Simulation summary

DFT (PBE) predicts that ScRu2 (P63/mmc) has a shear modulus of 49 GPa and a Young's modulus of 135 GPa. r2SCAN+rVV10 predicts that Na₂AgBi (Cmcm, #63) has a shear modulus of 15.3 GPa and a Young's modulus of 38.2 GPa. r2SCAN meta-GGA gives EuAgSb (P6₃/mmc, #194) a shear modulus of 31 GPa and a Young's modulus of 76 GPa. In experiments on EuAgSb (P63/mmc), the shear modulus is 30.4 GPa (hexagonal, Ag site fully occupied, ceramic, ultrasonic sound velocities) and the Young's modulus is 75.5 GPa (hexagonal, Ag site fully occupied, ceramic, ultrasonic sound velocities). r2SCAN meta-GGA gives Ti₄Be₃Si₃ (Amm2, #38) a shear modulus of 102 GPa and a Young's modulus of 247 GPa. r2SCAN meta-GGA gives RuIr (P6̄m2, #187) a shear modulus of 176 GPa and a Young's modulus of 455 GPa. r2SCAN meta-GGA predicts that LiGdGa (P6̄2m, #189) has a shear modulus of 18.9 GPa and a Young's modulus of 50 GPa. r2SCAN meta-GGA predicts that BeAl2O4 (P63mc) has a shear modulus of 166 GPa and a Young's modulus of 403 GPa. In the lab, BeAl2O4 (chrysoberyl) shows a shear modulus of 160 GPa (single crystal, 298 K, isotropic aggregate value). In the lab, BeAl2O4 (alexandrite, Pnma) shows a Young's modulus of 451 GPa. DFT (PBE) predicts that PdPt₃Al₂ (P2₁/m, #11) (spin polarization neglected) has a shear modulus of 59 GPa and a Young's modulus of 161 GPa. r2SCAN meta-GGA predicts that K₄CdP₂ (R3̄m, #166) has a shear modulus of 9 GPa and a Young's modulus of 22 GPa. r2SCAN meta-GGA predicts that GdRu₃B₂ (P6/mmm, #191) has a shear modulus of 99.9 GPa and a Young's modulus of 262 GPa. r2SCAN meta-GGA predicts that GdMg (P4/mmm, #123) has a shear modulus of 24.6 GPa and a Young's modulus of 62 GPa. r2SCAN meta-GGA predicts that NbBe2C2 (P-3m1) has a shear modulus of 231 GPa and a Young's modulus of 531 GPa. r2SCAN meta-GGA predicts that KPbVO₄ (Ama2, #40) has a shear modulus of 16.3 GPa and a Young's modulus of 44 GPa. r2SCAN meta-GGA gives Ba5Nb2O9(O2) (C2) a shear modulus of 48 GPa and a Young's modulus of 119 GPa. r2SCAN meta-GGA predicts that KIrSn4 (I4/mcm) has a shear modulus of 22 GPa and a Young's modulus of 54 GPa. r2SCAN meta-GGA predicts that pyrargyrite (Ag3SbS3) (R3c) has a shear modulus of 7 GPa and a Young's modulus of 19 GPa. r2SCAN meta-GGA gives Ba2Be4Al2O9 (P3) a shear modulus of 89 GPa and a Young's modulus of 222 GPa. r2SCAN meta-GGA predicts that Mo₂ZnN (P6̄m2, #187) has a shear modulus of 74 GPa and a Young's modulus of 198 GPa. r2SCAN meta-GGA gives alpha-magnesium sesquicarbide a shear modulus of 49.4 GPa and a Young's modulus of 127 GPa. r2SCAN meta-GGA gives TiNi4Si (Cmmm) a shear modulus of 95 GPa and a Young's modulus of 248 GPa. r2SCAN+rVV10 predicts that K4Hg2I3Br5 (P1) has a shear modulus of 5 GPa and a Young's modulus of 14 GPa. r2SCAN meta-GGA predicts that NiB (nickel monoboride) (Cmcm, #63) (spin polarization neglected) has a shear modulus of 121 GPa and a Young's modulus of 317 GPa. r2SCAN meta-GGA predicts that SrNiAl4 (Cmcm) has a shear modulus of 57 GPa and a Young's modulus of 136 GPa. r2SCAN meta-GGA gives Ta₂NbB₆ (P6/mmm, #191) a shear modulus of 209 GPa and a Young's modulus of 512 GPa. DFT (PBE) predicts that Gd₂NiZn₃ (Pmc2₁, #26) has a shear modulus of 23.6 GPa and a Young's modulus of 64 GPa. r2SCAN meta-GGA gives Cr4FeB3 (I4/mcm) a shear modulus of 200 GPa and a Young's modulus of 477 GPa. r2SCAN meta-GGA gives InGaCm₂O₆ (P2₁/c, #14) a shear modulus of 72 GPa and a Young's modulus of 190 GPa. r2SCAN+rVV10 gives TlRh2SbO6 (P63/m) a shear modulus of 31 GPa and a Young's modulus of 80 GPa. r2SCAN+rVV10 predicts that GaGeTe (gallium germanium telluride) (R3̄m, #166) has a shear modulus of 21 GPa and a Young's modulus of 52 GPa. r2SCAN meta-GGA gives Ba₂PdCu₃ (P6/mmm, #191) a shear modulus of 22 GPa and a Young's modulus of 57 GPa. r2SCAN meta-GGA predicts that UCoNiSi2 (P4/nmm) has a shear modulus of 89 GPa and a Young's modulus of 225 GPa. r2SCAN+rVV10 predicts that LiTlSnF₆ (P312, #149) has a shear modulus of 12 GPa and a Young's modulus of 33 GPa.